crystal & symmetry & case & functional & remark & ionization potential [eV] & lab value \\
\hline
SnGeS$_{2}$ & Pmc2$_{1}$ & ultrathin sheet, 3-layer-thick film & rev-vdW-DF2 & doubtful & 4.06 & - \\
InAl2P2As & P3m1 & (11-20) surface, 6.0 Å film & DFT-PBEsol & - & 5.40 & - \\
Al$_{5}$PAs$_{4}$(010) & Cm & 8.0 Å thick & PBEsol+D3 & - & 5.34 & - \\
Na3LiI4 & R-3m & (10-10) surface, 6.5 Å film & DFT-PBE & - & 4.37 & - \\
HfSnS4 & Imma & (110) surface, 10.3 Å film & HSE06@PBE & - & 6.83 & - \\
magnesium mercury zinc sulfide (MgHgZn$_{3}$S$_{5}$) & R3m & (11-20) surface, 5.8 Å thick & PBE+D3 & - & 5.86 & - \\
magnesium cadmium oxide (Mg$_{4}$CdO$_{5}$) & Immm & (010) surface, 6.5 Å thick & DFT-PBEsol & - & 5.04 & - \\
InGaNSb(11-20) & R3m & 3.9 Å thick & DFT (LDA) & - & 5.26 & - \\
SnSiGe$_{2}$(110) & I-42d & film thickness: 4.2 Å, termination: H & HSE06@PBE & - & 5.35 & - \\
cristobalite-like germanium diselenide(110) & I-42d & 10.2 Å thick & DFT (LDA) & - & 6.22 & - \\
AlTaO4 & C2/m & (100) surface, 11.6 Å film & DFT-PBE & - & 7.63 & - \\
InAlB$_{2}$Sb$_{4}$(010) & Cm & 10.1 Å thick & DFT-r2SCAN & - & 4.64 & - \\
LiGaSSe & Pmn21 & (100) surface, 5.8 Å film & HSE06@PBE & - & 6.55 & - \\
Ga3Al2As3Sb2 & R3m & (11-20) surface, 6.2 Å film & DFT-PBEsol & - & 4.97 & - \\
GeSi$_{3}$(010) & Imm2 & film thickness: 6.4 Å, termination: H & HSE06@PBE & - & 4.98 & - \\
InTaS2Se2 & Pm & sheet, 1 layer & DFT-r2SCAN & doubtful & 5.88 & - \\
zinc blende cadmium selenide(110) & - & 13.2 Å thick & WC & - & 5.74 & CdSe (wurtzite, P63mc): ionisation energy = 6.62 eV ((110) face, photothreshold) \\
wolframite indium tantalate(010) & - & 11.6 Å thick & HSE06@PBE & - & 8.26 & - \\
scandium aluminum nitride (ScAlN$_{2}$) & P3m1 & (11-20) surface, 6.7 Å thick & DFT-HSE06 & - & 5.06 & - \\
1T-tin(IV) selenide & P-3m1 & ultrathin sheet, 4-layer-thick film & PBEsol+D3(BJ)+SOC & - & 5.85 & - \\
tin silicide (SnSi$_{5}$) & Imm2 & (010) surface, film thickness: 11.9 Å, termination: H & DFT (LDA) & - & 4.40 & - \\
chalcopyrite InGaP$_{2}$(110) & - & 8.0 Å thick & HSE06@PBE & - & 5.68 & - \\
BiSb$_{3}$Se$_{2}$Te$_{4}$ & Cm & ultrathin sheet, 1L & PBE+D3(BJ) & - & 4.97 & - \\
CuPt-type InAlP$_{2}$(11-20) & - & 6.1 Å thick & LAK & - & 5.73 & - \\
aluminum nitride(110) & F-43m & 7.8 Å thick & DFT-PBEsol & - & 5.47 & AlN (P63mc): ionisation energy = 9.5 eV (air-exposed epitaxial film, unchanged after sputter and anneal, synchrotron ARUPS) \\
alpha-tin(311) & - & film thickness: 12.0 Å, termination: H & r²SCAN+SOC & - & 4.75 & - \\
sellaite (magnesium fluoride) & - & (001) surface, 10.8 Å thick & DFT-PBE & - & 7.84 & - \\
antimony triselenide & Pnma & ultrathin sheet, 1L & DFT (LDA) & - & 5.24 & Sb2Se3 (orthorhombic, Pbnm setting, Pnma): ionisation energy = 5.13 eV ((100) face, XPS valence band edge and secondary electron cut-off) \\
thallium gallium diselenide(100) & I4/mcm & 7.8 Å thick & DFT-r2SCAN & - & 5.93 & - \\
ScBiSb2Te6 & - & sheet & WC & doubtful & 4.85 & - \\
1T-HfS2 & P-3m1 & sheet, 1 layer & PBE0@PBE & - & 7.24 & - \\
beryllium mercury zinc telluride (BeHgZnTe$_{3}$) & Cm & (010) surface, 8.5 Å thick & LAK & - & 5.32 & - \\